Task: estimate the DFT-LDA result for ZrAl₄Nb₃N₈ [R3m] (under 10 GPa).
Answer: theoretical band gap 0.00 eV

Task: estimate the PBE+D4 result for Ga₅AlN₄P₂ [P3m1] ((0001) biaxial strain, ε∥ = -4.5%, ε⊥ = 0).
Answer: density of states within about 0.4 eV of the Fermi level 0.097 states/eV per atom

Q: What does GGA-PBEsol give for Ge5Si7 [Cm]?
A: The theoretical smallest direct gap is 0.871 eV.

Q: What does PET-OMat-S+D3(BJ) (machine-learned potential) give for InAs (indium arsenide) ([111] axis strained uniaxially by +1.5%)?
A: The volume is 28.8 Å³ per atom.
Measurements on unstrained InAs (F-43m) find a volume of 27.79 Å³/atom (diffraction).

Q: What does GGA-PBE give for NbSiC₂ [Ima2]?
A: The energy of formation is 0.14 eV per atom.

Q: What does GGA-PBEsol give for SnGeSe₂ [R3̄m]?
A: The volume is 23.8 Å³ per atom.

Q: What does GGA-PBE give for TlTaO4 [Cmc21] (+1.6% biaxial strain in the (001) plane, other dimensions held)?
A: The mean distance to the nearest neighbour is 2.060 Å, the shortest distance from Tl to its first shell of neighbours is 2.317 Å and the longest distance from Tl to its first shell of neighbours is 2.471 Å.

Q: What does revPBE give for BaAl₂TiO₆ [P4/mmm]?
A: The theoretical band gap is 0.44 eV.